First-principles data

HSE03 predicts that a (001)-oriented ReO3-type calcium hexafluorozirconate surface (12.8 Å thick film) has a computed band gap of 8.56 eV.

HSE06+D3 gives a free-standing 2D crystal of Pt₂Hf₃Se₁₀ (C2/m, monoclinic) (N = 2 layers) a computed band gap of 1.28 eV.

HSE gives a (110)-oriented AuSn surface (Pm3̄m, cubic) (12.3 Å thick film) a computed band gap of 0.00 eV. In experiments on bulk AuSn (B8_1, P63/mmc), the band gap is 0 eV (a metal, no gap).

r2SCAN+D4 gives a free-standing 2D crystal of InSbS (C2/m, monoclinic) (N = 2 layers) a computed band gap of 1.79 eV.

GGA-PBEsol predicts that a (110)-oriented PtSrBa surface (F4̄3m, cubic) (5.3 Å thick film) has a computed band gap of 0.00 eV.

HSE gives a (100)-oriented Pd₃Pt₄Ir surface (I4/mmm, tetragonal) (7.8 Å thick film) a computed band gap of 0.00 eV.

HSE gives Y₂CaAs₂ (P4/mbm, tetragonal) a computed band gap of 0.00 eV.

HSE gives the (100) surface of Pb4Se3Te (Imm2) (15.5 Å film) a computed band gap of 0.76 eV.

HISS+SOC predicts that a (110)-oriented AuLaSrGe surface (F4̄3m, cubic) (5.3 Å thick film) has a computed band gap of 0.61 eV.

HSE gives the (100) surface of Cd2OSe (Cmc21) (9.3 Å film) a computed band gap of 1.56 eV.

HSEsol gives Cs5CuSb2 (R-3m) a computed band gap of 1.37 eV.

WC predicts that AlZn₂Pd₆La₃ (P3̄m1, trigonal) has a computed band gap of 0.00 eV.

LDA gives a (001)-oriented film of Sc₃Se (slab thickness of about 8 Å) a computed band gap of 0.00 eV.

HSE gives a (110)-oriented AuRhNb surface (I4mm, tetragonal) (11.9 Å thick film) a computed band gap of 0.00 eV.

HSE06@PBE gives cadmium selenate (CdSeO₄) (Pmn2₁, orthorhombic) a computed band gap of 4.06 eV.

HSE gives a (112̄0)-oriented PtY₂Te surface (R3̄m, rhombohedral) (8.2 Å thick film) a computed band gap of 0.00 eV.

HSE predicts that indium disilicate (In₂Si₂O₇) (C2/m, monoclinic) has a computed band gap of 4.71 eV.

PBEsol+DMFT gives a (101̄1)-oriented NiMnSe₃ surface (R3̄, rhombohedral) (10.1 Å thick film) a computed band gap of 0.00 eV.

AM05 gives ZnHg₂CdS₄ (C2, monoclinic) a computed band gap of 0.59 eV.

HISS gives a (001)-oriented film of Co₂Mo (t_film ≈ 8 Å, surface ∥ parent {0001}_hex, Ru replacing the outermost Co) a computed band gap of 0.00 eV.

GGA-PBEsol gives a (112̄0)-oriented BiTi₄N₂S surface (P6̄m2, hexagonal) (4.8 Å thick film) a computed band gap of 0.00 eV.

GGA-PBEsol gives RbSe₃ (P1̄, triclinic) (remark: doubtful: it relaxed to a cell whose proportions differ from the given one's by over 8%) a computed band gap of 0.62 eV.

HISS predicts that a (101)-oriented scheelite-type calcium molybdate surface (4.7 Å thick film) has a computed band gap of 6.85 eV. Experiment gives bulk CaMoO4 (tetragonal scheelite, I41/a) a band gap of 4.5 eV (single crystal, optical absorption).

HSE predicts that AlGeO₃ (P3̄1m, trigonal) has a computed band gap of 5.08 eV.